Computed values

compound  symmetry  case  expt.  theory  remark  result
Nb3Mo3PbGe  R3  +2% uniaxial strain along [0001]  -  HSE06  -  volume 16.9 Å³/atom
MgPd2Ta  Cmmm, orthorhombic  -  -  PET-MAD-S 1.6 (machine-learned potential)  -  volume 15.9 Å³/atom
Au2CuLa2Pt3  Cm, monoclinic  under biaxial strain of +2.4% in the (001) plane  -  r2SCAN  -  lattice constant a 11.10 Å; lattice constant b 4.452 Å; lattice constant c 6.766 Å; density 13.12 g/cm³; mean distance to the nearest neighbour 2.702 Å; shortest distance from Pt to its first shell of neighbours 2.512 Å
Li3VO4 (trilithium vanadate)  I4/mmm, tetragonal  -  Li3VO4 (Pmn21): volume 10.65 Å³/atom (diffraction)  PBEsol  -  volume 8.0 Å³/atom
Al11Cr4  P-1, triclinic  at 12 GPa  -  PBEsol  doubtful: the cells may differ in a second way, such as a distortion that only some of them made, so their differences needn't come from the stated change  density of states within about 0.4 eV of the Fermi level 0.508 states/eV per atom; largest spin moment on one atom 0.000 μB
PSbTe  P4/nmm, tetragonal  -  -  rVV10  -  lowest optical phonon at the zone centre (negative if imaginary) -340.2 cm⁻¹
AgCu3Te4Ti  I222, orthorhombic  -  -  PBEsol  -  electron effective mass 0.80 m_e
MgMnZn2N  P4/mmm  on the lattice of MgMnNi2N  -  LAK  -  magnetic moment 0.61 μB/atom
Mg5Y  C2/m, monoclinic  -  -  HSE06  -  density of states within about 0.2 eV of the Fermi level 0.400 states/eV per atom
AgH4Li3Se4  P2, monoclinic  -  -  HSE06  -  mean distance from the Ag site to its 14 nearest neighbours 3.147 Å
Pt3Se6Te2V  P3m1, trigonal  -1% uniaxial strain parallel to [11-20]  -  HSE06+D3(BJ)  -  largest spin moment on one atom 1.942 μB
Ag6AuCu3  C2, monoclinic  -  -  PBEsol  -  density of states within about 0.2 eV of the Fermi level 0.267 states/eV per atom
C3H5N5  P2_1/c, monoclinic  at 4 GPa  -  HSE06+D3(BJ)  -  theoretical band gap 4.69 eV
CSi8Sn  R3m, rhombohedral  -  -  r2SCAN  -  formation energy 0.30 eV/atom
AlCu8  I4/mmm, tetragonal  -  -  GFN1-xTB (tight binding)  -  shear modulus (Hill average) 10.55 GPa; Young's modulus (Hill average) 29.88 GPa; elastic constant C11 68.70 GPa; elastic constant C12 52.66 GPa; elastic constant C13 54.62 GPa; elastic constant C33 71.02 GPa
TiFeCo4  F-43m  -  -  MACE-MPA-0 (machine-learned potential)  without LO-TO splitting  highest zone-center phonon 395 cm-1